DFT results

Formula & Space group & System & observed & Method & Remark & Result \\
\hline
ordered GaP$_{0.5}$As$_{0.5}$ & P3m1, #156 & - & GaP0.5As0.5 (alloy, F-43m): band gap 2.0 eV (300 K) & DFT-PBE & - & calculated energy band gap 0.70 eV \\
L10 FeNi & - & - & volume 11.49 Å³/atom (diffraction) & EAM (force field) & - & volume per atom 10.3 A^3/atom \\
Ga$_{3}$Al$_{3}$PSb$_{5}$ & P3m1, #156 & neutral missing Sb atom (VSb) (site 1 of 5), 36-atom supercell, referenced to the pure elements & - & DFT-r2SCAN & doubtful: it includes the strain energy of another functional's geometry & formation enthalpy 2.94 eV \\
Pd & Fm-3m & (001) surface, 9.8 Å film & - & DFT-PBE & - & density of states within about 0.2 eV of the Fermi energy 2.180 states/eV per atom \\
wurtzite AlP & P63mc & - & AlP (F-43m): band gap 2.52 eV & DFT-HSE06 & - & calculated energy band gap 2.70 eV \\
AlB2-type lutetium diboride & - & - & - & DFT-PBEsol & - & density of states within about 0.2 eV of the Fermi energy 0.288 states/eV per atom; average Fermi velocity 6.920 10⁵ m/s \\
WC-type tungsten mononitride & - & (11$\bar{2}$0) surface, 8.5 Å thick film & - & DFT-r2SCAN & - & density of states within about 0.2 eV of the Fermi energy 0.460 states/eV per atom \\
ordered W$_{0.5}$Mo$_{0.5}$GeSi & P4mm, #99 & - & - & DFT-r2SCAN & - & length of lattice vector a 3.265 Å; lattice parameter c 8.002 Å \\
Hg6Se5Te & P3m1 & neutral Hg vacancy (site 3 of 6), 36-atom cell, from the pure elements & - & r2SCAN+D3(BJ)-ATM & doubtful: it includes the strain energy of another functional's geometry & formation enthalpy 2.08 eV \\
Cs$_{2}$RbTaO$_{8}$ & I$\bar{4}$2m, #121 & - & - & PBE0@PBE & - & calculated energy band gap 6.70 eV \\
TiRuGe & P4/nmm, #129 & (001) surface, 6.1 Å thick film & - & revPBE & doubtful & density of states within about 0.2 eV of the Fermi energy 0.259 states/eV per atom \\
Ti (titanium) & - & (0001)-cut slab, ~9 Å thick, outermost Ti replaced by Ta & - & DFT-r2SCAN & - & density of states within about 0.2 eV of the Fermi energy 1.664 states/eV per atom \\
K$_{3}$P (potassium phosphide) & P6$_{3}$/mmc, #194 & (0001) surface, 4.9 Å thick film & - & DFT (LDA) & - & E$_{vac}$ − E$_{VBM}$ 2.27 eV \\
alpha-bismuth & - & substitutional Pb dopant (PbBi), with 6.25% lead & - & r2SCAN+rVV10 & doubtful & density of states within about 0.4 eV of the Fermi energy 0.259 states/eV per atom \\
Bi2RuScO6 & R3 & Sn substituting for Bi (site 1 of 2), 1 in 6 & - & DFT-PBEsol & doubtful & density of states within about 0.4 eV of the Fermi energy 0.389 states/eV per atom; spin polarization around the Fermi energy -66.39 % \\
KO$_{3}$Cl phase II & - & (11$\bar{2}$0) surface, 14.3 Å thick film & - & r2SCAN+D3(BJ) & - & EA 1.05 eV \\
TiVO$_{4}$ & P$\bar{4}$2$_{1}$m, #113 & (100) surface, 6.9 Å thick film & - & PBE+U & - & highest spin magnetic moment among all atomic sites 1.647 μ_B \\
B2 ScRu & - & (110) surface, 9.1 Å thick film & - & DFT-r2SCAN & - & electron work function 3.97 eV \\
L12 MnNi$_{3}$ & Pm$\bar{3}$m, #221 & - & volume 11.60 Å³/atom (diffraction) & DFT-PBE & - & volume per atom 11.3 A^3/atom \\
Sr3ZrTi2O9 & P-3m1 & neutral Sr vacancy (site 2 of 2), 30-atom cell, from the pure elements & - & DFT (LDA) & - & formation enthalpy 9.27 eV \\
AlNbO$_{4}$ (aluminum niobate) & Pbcn, #60 & (010) surface, 11.3 Å thick film & - & DFT-PBE & doubtful: it includes the strain energy of another functional's geometry & surface energy 0.95 J m-2 \\
ordered Sn$_{0.5}$Ge$_{0.5}$Sb$_{2}$Te$_{4}$ & C2/m, #12 & two-dimensional structure, number of layers: 1 & - & DFT-PBE & - & calculated E$_{g}$^dir 0.835 eV \\
ordered Sn$_{0.25}$Ge$_{0.25}$Si$_{0.5}$O$_{2}$ & Pm, #6 & - & - & HSE06@PBE & - & calculated energy band gap 4.20 eV \\
alpha-molybdenum disilicide & I4/mmm, #139 & Ta-for-Mo substitution (TaMo), with 20% tantalum & - & DFT-PBE & - & length of lattice vector a 3.235 Å; lattice parameter c 7.945 Å; avg. dopant–NN distance (10 neighbors) 2.657 Å; relative change in volume per atom 1.778 % \\